| formula | symmetry | case | lab value | theory | remark | result |
|---|---|---|---|---|---|---|
| α-cristobalite SiO₂ | P4₁2₁2 | neutral O monovacancy, 24-atom simulation cell | undoped SiO2 (phase not stated): band gap 9.0 eV (indirect) | PBE+D3(BJ) | - | calculated largest energy gap near the Fermi level 5.616 eV; calculated gap between the highest occupied and lowest unoccupied levels 5.616 eV |
| Co1 Cu1 Sn2 | P3̄m1 | - | - | GGA-PBEsol | - | V/N 17 Å^3/atom |
| ordered Cd₀.₅Zn₀.₅Te | R3m | - | - | PBE0@PBE | - | calculated bandgap 2.0 eV |
| In2 N4 Sc1 Y1 | Cm | - | - | GGA-PBEsol | - | shortest interatomic distance d_min 2.218 Å |
| InGa2Al3Te6 | - | sheet | - | HSEsol | doubtful | conduction band minimum below the vacuum level 3.2 eV |
| C1 Li2 O3 | C2/m | - | C1 Li2 O3 (monoclinic, C2/c): refractive index 1.43 (at 589 nm, lower of two listed values) | GGA-PBEsol | - | orientationally averaged electronic relative permittivity εr,∞ 2.688; static refractive index n(0) averaged over directions 1.639 |
| cubic CaF₂ | - | - | smallest direct gap 12.1 eV (far-UV reflectance) | LDA | - | calculated direct gap Eg,dir 7.630 eV |
| C5 Hf1 Si4 | I4̄ | B-on-C substitution (next to 4 Si), 1 in every 20 substituted | - | r²SCAN | - | M_tot per cell 1 μ_B; largest local magnetic moment (spin contribution) 0.172 μ_B |
| ordered Ga₀.₅Al₀.₅P | P3m1 | (112̄0) slab, 5.8 Å thick | - | r²SCAN | doubtful: it includes the strain energy of another functional's geometry | specific surface energy 0.9 J/m² |
| W2MoS6 | - | sheet | - | r²SCAN | - | ionisation energy 6.0 eV |
| OsO2 | P42/mnm | neutral B interstitial, 24-atom cell, O-rich | - | LDA | doubtful: it includes the strain energy of another functional's geometry | ΔEf 0.8 eV |
| ordered Ga₀.₅Al₀.₅P₀.₇₅As₀.₂₅ | Cm | (010) slab, 5.9 Å thick | - | WC | - | conduction band minimum below the vacuum level 4.4 eV |
| ordered PbS₀.₈Se₀.₂ | I4/mmm | - | - | LDA | - | compression modulus 64 GPa |
| Co1 Fe6 Pt1 | P4/mmm | neutral Pt monovacancy, 32-site supercell, all Δμ = 0 relative to the elemental phases | - | GGA-PBEsol | - | ΔEf 2.3 eV |
| MnFe2 | Fmmm | (001) surface, 18.1 Å film | - | r²SCAN | doubtful | electron work function 4.9 eV |
| Au1 Ge2 Ru1 | Pmn2₁ | (100) slab, 3.7 Å thick | - | GGA-PBEsol | - | specific surface energy 1.2 J/m² |
| C1 Hf1 N1 Ta1 | P1 | neutral C monovacancy (next to 1 Hf and 5 Ta), 24-atom simulation cell | - | GGA-PBEsol | - | average displacement of first-nearest-neighbor atoms away from the defect site 0.047 Å; max. displacement of host atoms 0.103 Å |
| Hf1 Ta1 Te4 | P3̄m1 | neutral Hf monovacancy, 24-atom simulation cell | - | PBE+D3(BJ) | - | near-Fermi-level density of states (DOS, window half-width ≈ 0.4 eV) 0.611 states/eV per atom |
| ordered Cs₀.₅Rb₀.₅AgF₃ | I422 | - | - | PET-MAD-S 1.6 (machine-learned potential) | doubtful | Hill shear modulus 21.61 GPa; Young's modulus E in the Hill approximation 58.40 GPa; highest zone-center phonon frequency of the computed cell 416.6 1/cm; formation energy referenced to the I4/mcm phases of CsAgF₃ and RbAgF₃ 1.520 meV/atom; Poisson's ratio (Hill) 0.351; longitudinal acoustic velocity (polycrystalline average) 4.190 km/s |
| Ga2PAs | Pmn21 | Si substituting for P, 1 in 8 | undoped Ga2PAs (alloy, F-43m): band gap 2.0 eV (300 K) | r²SCAN | - | calculated largest energy gap near the Fermi level 1.434 eV; calculated gap between the highest occupied and lowest unoccupied levels 0.000 eV |
| hexagonal Na3Bi | P63/mmc | (0001) surface, 5.6 Å film | - | r²SCAN | - | electron work function 3.6 eV |
| HgZnS2 | Cm | Br substituting for S (site 3 of 6), 1 in 18 | - | GGA-PBEsol | - | calculated largest energy gap near the Fermi level 0.411 eV; calculated gap between the highest occupied and lowest unoccupied levels 0.000 eV |
| Au1 Pd1 Sn8 | C222 | - | - | PET-OMAD-S (machine-learned potential) | - | V/N 24 Å^3/atom |
| C | Ia3̄ | - | C (diamond, Fd-3m): band gap 5.33 eV (298 K) | r²SCAN | - | calculated largest energy gap near the Fermi level 2.684 eV; calculated gap between the highest occupied and lowest unoccupied levels 2.684 eV |